compound; symmetry; method; bulk modulus [GPa]; expt.
Y3Mg3CuSi2; P-62m; r2SCAN; 74; -
Mg2ZnCrN4; I-42m; r2SCAN; 146; -
Nb2V3P2; C2/m; r2SCAN; 215; -
TaIrSe4; Pmn2_1; r2SCAN+rVV10; 45; -
HgVF6; R-3; r2SCAN; 23; -
Pd4Ag3Al; I4/mmm; r2SCAN; 145; -
BaSr2Cu2; P4/mbm; r2SCAN; 21; -
C11H9CeN2O7; P-1; r2SCAN+rVV10; 27; -
C4H4CuIN2S; P-1; r2SCAN+rVV10; 18; -
Ag3Bi; Pmmn; r2SCAN; 75; -
Ba2Ag3ZnGa4; P-4m2; r2SCAN; 54; -
Ti3GeC2; P63/mmc; r2SCAN; 188; bulk modulus = 197 GPa (powder, diamond-anvil X-ray diffraction)
Sr4LaMn5O13; Pm; r2SCAN+U; 134; -
ZrCoIrAl; F-43m; r2SCAN; 188; -
tungsten(IV) oxide; P4_2/mnm; r2SCAN+U; 260; -
ScMgGa; P6_3/mmc; r2SCAN; 70; -
YZnSi; P6_3/mmc; r2SCAN; 92; -
Cu3(SeO3)2Cl2; C2/m; r2SCAN+rVV10; 36; -
Li4SeO5; C2/c; r2SCAN; 75; -
NbMnP; Pnma; r2SCAN; 183; -
YSc4Ir5; P4/mmm; r2SCAN; 171; -
SrCuSb; P-6m2; r2SCAN+rVV10; 56; -
K2SnS3; P-1; r2SCAN+rVV10; 20; -
CaLaPd4Ga2; P-6m2; r2SCAN; 76; -
Sr8ZnIn2; C2/m; r2SCAN; 18; -
bismuth scandium oxide; R3m; r2SCAN; 91; -
CuSbS; Pnma; r2SCAN; 63; -
Sr2Ni4Ga3Sn; P-4m2; r2SCAN; 85; -
Sr2PtAu; P2_1/m; r2SCAN; 50; -
La2Ni3ZnGa4; P-4m2; r2SCAN; 100; -
AgNi2AsO6; R3; r2SCAN+U; 180; -
La4Ni3O10; I4/mmm; r2SCAN+U; 178; La4Ni3O10 (monoclinic trilayer Ruddlesden-Popper, P21/c): bulk modulus = 188 GPa (powder, 300 K, high-pressure synchrotron XRD)